At the hybrid DFT (HSE06) level, Ti3GeO8 [Immm] shows a computed lowest direct bandgap of 3.13 eV, a density ρ of 4.74 g/cm³ and an energy above the lowest-energy combination of other phases of 45 meV per atom.
According to hybrid DFT (HSE06), Ce2FeO5 [Pnma] has a computed lowest direct bandgap of 0.34 eV.
At the hybrid DFT (HSE06) level, Zn2AlO2N [Cmc21] shows a computed lowest direct bandgap of 3.31 eV.
At the r2SCANh level, rhombohedral LaAlO3 shows a computed lowest direct bandgap of 5.26 eV, a computed energy gap including spin-orbit interaction of 5.21 eV, a density ρ of 6.56 g/cm³ and an energy above the lowest-energy combination of other phases of -73 meV per atom. Experiment gives LaAlO3 (R-3c) a band gap of 5.6 eV (single crystal, optical measurement), a band gap of 5.6 eV (perovskite) and a density of 6.532 g/cm³ (perovskite, from unit-cell volume).